Q: What does MEAM (force field) give for tetragonal Ti3Pt4 (I4/mmm, #139) (-0.8% uniaxial strain along [100])?
A: The lowest zone-centre optic mode frequency (negative when imaginary) is 83.23 cm⁻¹.

Q: What does rVV10 give for cubic Ti7Ge (Pm-3, #200)?
A: The ΔHf is -0.1 eV per atom.

Task: estimate the PBEsol result for monoclinic strontium metaplumbate (C2/m, #12).
Answer: ΔHf -1.7 eV per atom
In the lab, SrPbO3 (Pnma) shows a formation enthalpy of -949.4 kJ/mol (powder, 298.15 K, isoperibol solution calorimetry in 6M HCl).

Q: What does r²SCAN give for orthorhombic Cs2Pd2PtSe4 (Fmmm, #69) (-1.5% biaxial strain in the (010) plane)?
A: The lowest zone-centre optic mode frequency (negative when imaginary) is 45.19 cm⁻¹, the mean electronic dielectric constant ε∞ is 6.542 and the direction-averaged n(0) is 2.558.

Task: estimate the PBEsol result for tetragonal Ba4SiP (P4/mmm, #123).
Answer: ΔHf -0.6 eV per atom

Task: estimate the r²SCAN result for monoclinic Sn3PbCl8 (Cm, #8).
Answer: cell volume per atom 30 Å³ per atom

Q: What does TASK give for tetragonal Cs2SeCl4Br2 (I4/mmm, #139) (+3% biaxial strain in the (001) plane, other dimensions held)?
A: The calculated band gap is 2.9 eV.

Task: estimate the PET-MAD-S 1.6 (machine-learned potential) result for tetragonal Rb2Mg2AsSb (P4mm, #99).
Answer: C44 12.44 GPa, Poisson's ratio (Hill) 0.217, polycrystalline P-wave velocity 3.560 km s⁻¹, polycrystalline shear wave velocity 2.140 km s⁻¹ and Debye temperature from elastic wave velocities 224.0 K